When tetragonal CaN2W (I-42d) is calculated with DFT-r2SCAN, the total magnetic moment per atom is 0.00 Bohr magnetons per atom.
When a (010) slab of orthorhombic InMgSbSe (Pmn21) is calculated with r²SCAN+rVV10, the γ_surf is 0.47 J/m^2.
We ran DFT-HSE06 on Cu2BeGeS4 (I-42m) and found that its calculated minimum vertical gap between the valence and conduction bands is 1.73 eV, its calculated band gap with SOC is 1.64 eV, its density ρ is 4.03 g/cm^3 and its formation energy with respect to competing phases is 18 meV atom⁻¹.
We ran a photodiode's simulation (drift-diffusion, with HSE06's gap and AMSET on r²SCAN's bands) on tetragonal As4Ge2MgZn (I-4) (wavelength: 630, thickness: 500, diameter: 5, bias: 0, gap: HSE06, bands: semilocal) and found that its photodiode 3 dB bandwidth is 135.80 GHz, its quantum efficiency at a wavelength of 630 nm is 98 %, its efficiency-bandwidth product is 132.62 GHz and its photocurrent density at saturation is 22115.8 A/cm².
We ran isotropic Eliashberg theory in PBEsol on rhombohedral C2TiV (R-3m) and found that its isotropic Migdal–Eliashberg critical temperature is 2.5 K.
When orthorhombic Cd3Cs2Te4 (Ibam) (temperature: 300) is calculated with Boltzmann equation in r²SCAN+rVV10, the r2SCAN BTE lattice thermal conductivity at 300 K, averaged over x, y and z is 0.53 W/mK, the lowest principal lattice thermal conductivity at 300 K from the phonon Boltzmann equation with r2SCAN force constants is 0.45 W/mK, the ratio of largest to smallest principal lattice thermal conductivity at 300 K from the phonon Boltzmann equation at the r²SCAN level is 1.34, the r2SCAN+vdW average phonon linewidth-to-frequency ratio at 300 K is 3.7 % and the off-diagonal share of the phonon thermal conductivity at 300 K (r2SCAN including dispersion interactions) is 19 %.
When orthorhombic Na3Pd (Pnma) is calculated with DFT-r2SCAN, the V/N is 25.7 Å³/atom.
When triclinic Cd6Cs6Te11 (P1) is calculated with DFT-HSE06, the calculated band gap is 1.01 eV.
We ran DFT-r2SCAN on monoclinic O6Pb2RuY (C2/m) and found that its V/N is 13.9 Å³/atom.
When tetragonal AlMoNb2 (P42/mmc) is calculated with DFT-r2SCAN, the total magnetic moment per atom is 0.00 Bohr magnetons per atom.
When triclinic Ca2I2O4SiSn (P-1) is calculated with r²SCAN+rVV10, the E_f is -2.49 eV/atom.
When orthorhombic ordered GeAs1.5P0.5 (Pmm2) (temperature: 300) is calculated with Boltzmann equation in r²SCAN+rVV10 (remark: relaxed again to a c axis 11% shorter than its try's), the r2SCAN BTE lattice thermal conductivity at 300 K, averaged over x, y and z is 9.19 W/mK, the lowest principal lattice thermal conductivity at 300 K from the phonon Boltzmann equation with r2SCAN force constants is 3.13 W/mK, the ratio of largest to smallest principal lattice thermal conductivity at 300 K from the phonon Boltzmann equation at the r²SCAN level is 4.47, the r2SCAN Boltzmann-equation mean phonon linewidth relative to frequency at 300 K is 0.51 % and the coherence fraction κC/(κP + κC) at 300 K from r2SCAN BTE calculations is 1.26 %.
When orthorhombic BaHg2S5Zn2 (P2221) is calculated with r²SCAN+rVV10, the bulk modulus B is 65 GPa.
We ran DFT-r2SCAN on trigonal LiNb2O4 (P-3m1) and found that its density ρ is 5.58 g/cm^3, its formation energy with respect to competing phases is 153 meV atom⁻¹, its cohesive energy Ec is 6.22 eV/atom and its N(EF) is 0.38 per eV per atom.
When the (100) surface of Ga3OCl5 (P-1) is calculated with r²SCAN+rVV10, the γ_surf is 0.13 J/m^2.
We ran DFT-r2SCAN on rhombohedral N3ScW (R-3) and found that its bulk modulus B is 217 GPa.
We ran DFT-r2SCAN on ZnGeN2 (Pmc21) (temperature: 300, grain: 20) and found that its c-axis κ_lat at 300 K from first-principles Boltzmann transport (r²SCAN) is 73.02 W/mK.
When orthorhombic CdCl3K (Pnma) is calculated with r²SCAN+rVV10, the E_f is -1.82 eV/atom. As measured, it has a formation enthalpy of -844.7 kJ/mol (298 K, quoted from Glushko's handbook).
When rhombohedral BCa2N2 (R-3m) (spin-orbit: if heavy) is calculated with DFT-r2SCAN, the r2SCAN electron-phonon resistivity at 300 K in the lowest-resistivity direction, including any SOC correction is 20.02 μΩ cm, the resistivity anisotropy ρ_max/ρ_min (r2SCAN, with any spin-orbit correction) is 34.54, the ρph(77 K) from Ziman's formula (r2SCAN, with any SOC correction) is 4.55 μΩ cm, the phonon-limited TCR at 300 K (r2SCAN, including any SOC correction) is 0.368 % per K, the electron transport relaxation time τtr at 300 K (Drude model, r2SCAN, incl. any SOC correction) is 27.8 fs and the plasma energy ħω_p calculated with r2SCAN, including any SOC shift is 2.44 eV.
We ran r²SCAN with the gap of HSE06, with independent particles on orthorhombic AlS6Y3 (Cmc21) and found that its largest principal refractive index in the long-wavelength limit is 2.42 and its effective single-oscillator energy is 6.5 eV.
When a (10-1) slab of monoclinic CaHf3S6 (C2/m) is calculated with r²SCAN+rVV10, the γ_surf is 0.67 J/m^2.
When Li2Ga3AlAs2Te4 (Cm) is calculated with DFT-r2SCAN, the density ρ is 4.63 g/cm^3, the formation energy with respect to competing phases is 37 meV atom⁻¹ and the cohesive energy Ec is 3.15 eV/atom.
When monoclinic AlCo2Pr2 (C2/c) is calculated with DFT-r2SCAN, the density ρ is 6.84 g/cm^3, the formation energy with respect to competing phases is 105 meV atom⁻¹ and the N(EF) is 0.74 per eV per atom.
We ran DFT-PBEsol on tetragonal NNbTi (P4/mmm) and found that its calculated band gap is 0.00 eV.
When rhombohedral AcCdOP (R-3m) is calculated with DFT-r2SCAN, the elastic shear modulus is 45 GPa and the modulus of elasticity is 113 GPa.
We ran r²SCAN+rVV10 on orthorhombic Au3NbTe4 (Fmm2) and found that its calculated band gap is 0.45 eV.
We ran DFT-r2SCAN on Li2CaTiO4 (I-42m) and found that its density ρ is 3.10 g/cm^3, its formation energy with respect to competing phases is 25 meV atom⁻¹ and its cohesive energy Ec is 5.59 eV/atom.
We ran DFT-r2SCAN on Mg2InB2 (P-6m2) (spin-orbit: if heavy) and found that its r2SCAN square-wire resistivity ρ (w = 8 nm, T = 300 K, any SOC correction included) is 15.9 μΩ cm.
We ran DFT-r2SCAN on ZnAlSbTe (I212121) and found that its total magnetic moment per atom is 0.00 Bohr magnetons per atom.
When monoclinic Hf3O9Sb2 (C2) is calculated with DFT-r2SCAN, the E_f is -2.80 eV/atom.
We ran r²SCAN+rVV10 on the (001) surface of PbMo3Te3 (Imma) and found that its γ_surf is 0.20 J/m^2.
We ran r²SCAN+rVV10 on a (001) slab of monoclinic As3Cs2P4Tl (Cc) and found that its γ_surf is 0.25 J/m^2.